First-principles data

* rock-salt SrSe [Fm-3m]: PBE electronic permittivity 5.17; vs measured: electronic permittivity = 4.24
* Ba3Ta2Se9 [P2_1/c, No. 14]: BLYP (remark: it relaxed far from the starting structure) lattice constant a 7.825 Å, lattice constant b 13.205 Å, lattice constant c 18.751 Å, cell angle β 90.06 degrees; vs measured: a = 7.358, b = 12.374, c = 17.593 Å (monoclinic Ba3TM2Se9 type, 273 K, single-crystal XRD, on the paper's own axes)
* HgTe [F-43m]: BEEF-vdW volume 38.3 Å³ per atom; vs measured: volume = 34.01 Å³/atom (diffraction)
* hcp magnesium: revPBE isotropic shear modulus 17.9 GPa, isotropic Young's modulus 45.7 GPa, isotropic Poisson's ratio 0.280, elastic constant C11 59.2 GPa, elastic constant C12 25.4 GPa, elastic constant C13 20.2 GPa; vs measured: shear modulus = 17 GPa (298 K, annealed), Young's modulus = 44 GPa (hcp, 293 K), Poisson's ratio = 0.28 (hcp), C11 = 59.7 GPa (hexagonal, single crystal, 293 K, ultrasonic), C12 = 26.1 GPa (hcp), C13 = 22 GPa (hexagonal, single crystal)
* diamond-cubic germanium [Fd-3m, No. 227]: PBE volume 23.9 Å³ per atom; vs measured: volume = 22.64 Å³/atom (298 K, diffraction)
* ferroelectric lithium niobate: PBE+D3 volume 10.6 Å³ per atom; vs measured: volume = 10.62 Å³/atom (diffraction)
* α-potassium bifluoride: PBE+D3 (remark: the highest polar mode's) TO phonon at Γ 1455 cm⁻¹
* γ′-Ni3Al [Pm-3m]: LAK lattice constant a 3.584 Å; vs measured: a = 3.56 Å
* KH [Fm-3m]: r²SCAN cohesive energy 1.89 eV per atom; vs measured: cohesive energy = 88 kcal/mol (atomization energy per formula unit)
* Heusler Ru2MnSi [Fm-3m, No. 225]: HSEsol lattice constant a 5.844 Å; vs measured: a = 5.887 Å (L21, 298 K)
* rutile MgF2 [P42/mnm]: LDA elastic constant C33 215 GPa, elastic constant C44 55.4 GPa, elastic constant C66 107 GPa; vs measured: C33 = 201 GPa (single crystal), C44 = 56.7 GPa (298 K, ultrasonic pulse superposition), C66 = 97.8 GPa (single crystal, 298 K, ultrasonic pulse)
* EuAuSb [P6_3/mmc, No. 194]: PBE0 magnetic moment 2.33 μB per atom; vs measured: saturation moment per atom = 2.28 μB (single crystal, in a saturating field, along c, Isothermal magnetization at 2 K)
* Sc3CrO6 [R-3, No. 148]: revTPSS magnetic moment 0.30 μB per atom
* CuFeS2 [I-42d]: r2SCAN+rVV10 (remark: in its own antiferromagnetic order) magnetic moment 0.00 μB per atom
* Na (sodium) [Im-3m, No. 229]: rVV10 lattice constant a 4.130 Å; vs measured: a = 4.29 Å (bcc, 298 K)
* BiO(IO3) (bismuth oxyiodate) [Pca2_1, No. 29]: r2SCAN+rVV10, corrected for spin-orbit coupling theoretical least direct gap 2.78 eV
* SmPd2Al3 [P6/mmm, No. 191]: r²SCAN lattice constant a 5.403 Å, lattice constant c 4.222 Å; vs measured: a = 5.413, c = 4.2 Å (diffraction)
* K2Ca(CO3)2 [R-3m]: PBE elastic constant C33 43.3 GPa, elastic constant C44 12.6 GPa, elastic constant C66 37.3 GPa
* InF3 (indium fluoride) [R-3c, No. 167]: SCAN lattice constant a 5.242 Å, lattice constant c 14.606 Å; vs measured: a = 5.419, c = 14.43 Å (VF3 type)
* cubic spinel germanium nitride: optB88-vdW isotropic shear modulus 159 GPa, isotropic Young's modulus 382 GPa, isotropic Poisson's ratio 0.200, elastic constant C11 348 GPa, elastic constant C12 144 GPa, elastic constant C13 144 GPa; vs measured: shear modulus = 188 GPa (laser ultrasonics)
* EuMnO3 [Pnma]: HSE06 isotropic shear modulus 77.1 GPa, isotropic Young's modulus 198 GPa, isotropic Poisson's ratio 0.287, elastic constant C11 185 GPa, elastic constant C12 134 GPa, elastic constant C13 90.7 GPa
* Hg2SO4 (mercurous sulfate) [P2/c, No. 13]: PBE0 volume 17.6 Å³ per atom; vs measured: volume = 16.61 Å³/atom (diffraction)
* YbVO4 [I41/amd]: RPBE lattice constant a 7.238 Å, lattice constant c 6.356 Å; vs measured: a = 7.02, c = 6.23 Å (ZrSiO4 type)
* SnGeS3 [P21/c], on the r2SCAN+rVV10 structure: QSGW with the vertex theoretical least direct gap 2.85 eV; vs measured: band gap = 2.23 eV
* InI (indium(I) iodide) [Cmcm, No. 63]: revPBE (remark: it relaxed far from the starting structure) volume 63.0 Å³ per atom; vs measured: volume = 37.20 Å³/atom (diffraction)
* ReB4 (rhenium tetraboride) [P6_3/mmc, No. 194]: LDA lattice constant a 2.896 Å, lattice constant c 10.720 Å; vs measured: a = 2.93, c = 10.815 Å (hexagonal, puckered boron layers linked by B2 dumbbells, 300 K, synchrotron powder XRD)
* c-Zr3N4 [I-43d], on the r2SCAN structure: PBE0 theoretical band gap 2.26 eV; vs measured: band gap = 1.6 eV (cubic Th3P4 type, direct; spectroscopy combined with theory, soft X-ray spectroscopy)
* zircon gadolinium vanadate: PBE+U spin moment of Gd 6.83 μB
* HgF (mercurous fluoride) [I4/mmm, No. 139]: r²SCAN lattice constant a 3.673 Å, lattice constant c 10.969 Å; vs measured: a = 3.67, c = 10.9 Å (D3_1 type)
* K2EuGeSe5 [P2_1/c, No. 14]: PBE (remark: it relaxed far from the starting structure) spin moment of Eu 6.73 μB
* beryllonite (NaBePO4) [P21/c]: r²SCAN static dielectric constant 6.4
* α-AgGaO2 [R-3m]: r²SCAN cohesive energy 4.24 eV per atom